{"compound": "YNbO4", "space_group": "Cmmm", "system": "at 1.5 GPa", "method": "MACE-MPA-0 (machine-learned potential)", "atomic volume [Å3/atom]": 14, "measured": "YNbO4 (C2/c) at ambient pressure: volume 12.36 Å³/atom (diffraction)"}
{"compound": "CdHg2Zn2Te5", "space_group": "Imm2", "system": "[100] axis strained uniaxially by +1.5%", "method": "PET-OMAD-S+D3(BJ) (machine-learned potential)", "atomic volume [Å3/atom]": 31}
{"compound": "L10 PtHg", "method": "r²SCAN", "atomic volume [Å3/atom]": 18, "measured": "volume 16.88 Å³/atom (diffraction)"}
{"compound": "MgZn2O3", "space_group": "Cm", "system": "Cm order with 44% unlike pairs", "method": "rigid-ion Morse (force field)", "atomic volume [Å3/atom]": 12}
{"compound": "ordered CdTe0.75Se0.25", "space_group": "P-43m", "method": "r²SCAN", "atomic volume [Å3/atom]": 34}
{"compound": "CsAg2SbTe4", "space_group": "I-42m", "method": "DFT-LDA", "atomic volume [Å3/atom]": 35}
{"compound": "cubic barium titanate", "space_group": "Pm-3m", "method": "GGA-PBE", "atomic volume [Å3/atom]": 13, "measured": "volume 12.86 Å³/atom (diffraction)"}
{"compound": "cuprite (cuprous oxide)", "method": "rigid-ion Morse (force field)", "atomic volume [Å3/atom]": 13, "measured": "volume 12.96 Å³/atom (diffraction)"}
{"compound": "LaCeNiO4", "space_group": "I4mm", "system": "+1.5% biaxial strain in the (001) plane", "method": "PET-OMat-S (machine-learned potential)", "remark": "doubtful: it relaxed to a cell whose proportions differ from the given one's by over 8%", "atomic volume [Å3/atom]": 14}
{"compound": "Co3Ni3Sb2", "space_group": "P4mm", "system": "[100] axis strained uniaxially by +0.5%", "method": "SevenNet-l3i5 (machine-learned potential)", "atomic volume [Å3/atom]": 13}
{"compound": "hexagonal lanthanum bromide", "space_group": "P63/m", "system": "+2.4% biaxial strain parallel to (0001)", "method": "vdW-DF2", "atomic volume [Å3/atom]": 35, "measured": "unstrained LaBr3 (P63/m): volume 30.98 Å³/atom (diffraction)"}
{"compound": "HfWO4", "space_group": "Pc", "method": "GGA-PBE", "atomic volume [Å3/atom]": 11}